Simulation summary

formula & space group & case & theory & computed minimum direct band gap [eV] & observed \\
\hline
Ga$_{2}$AlN$_{3}$ (gallium aluminum nitride) & I$\bar{4}$m2, No. 119 & -0.8% uniaxial strain along [110] & LC-ωPBE & 9.341 & Ga2AlN3 (alloy, P63mc): band gap = 4.09 eV (film, photoluminescence peak) \\